DFT results

With MS-B86bl, we obtain for the (100) surface of CaRuCoSi2 [I-4m2] (8.0 Å film) a WF of 4.07 eV.
With TM, we obtain for U2RuGa8 [P4/mmm] (remark: not the ground state) a near-Fermi-level density of states (DOS, window half-width ≈ 0.4 eV) of 0.790 states/eV per atom, a spin polarisation near the Fermi level of 27.43 % and a largest local spin magnetic moment μ_spin of 1.938 μB.
With GGA-PBEsol, we obtain for the (11-20) surface of hexagonal SnInY4C2 [P-6m2] (3.6 Å film) a WF of 2.39 eV.
As measured, CuBS2 (I-42d) has an optical gap of 3.61 eV (at an unstated temperature, by diffuse reflectance, on a powder). Calculations on a substitutional aluminum impurity at the boron site (AlB) in chalcopyrite CuBS2 (1 in 10) with DFT-LDA yield a calculated largest energy gap near the Fermi level of 1.724 eV and a calculated HOMO-LUMO energy gap ΔEHL of 1.724 eV.
With GGA-PBEsol, we obtain for the (110) surface of tetragonal Au5Pt4 [I4/mmm] (12.1 Å film) a surface energy γ of 1.93 J/m^2.
Calculations on a nanosheet of trigonal Al2Mg2Se5 [P-3m1] (2 layers) with r2SCAN+D3(BJ) yield an ionisation energy of 5.14 eV.
With optB88-vdW, we obtain for a substitutional bismuth impurity at the antimony site (BiSb) in hexagonal ordered HfSb0.25As0.5P0.25 [P-6m2] (1 in 4) a near-Fermi-level density of states (DOS, window half-width ≈ 0.4 eV) of 0.302 states/eV per atom.
Calculations on neutral tellurium on the antimony site (TeSb) (site 2 of 3) in triclinic ScSbSeTe2 [P1] (30-atom cell, from the pure elements) with r2SCAN+rVV10 yield an energy of formation of 1.11 eV.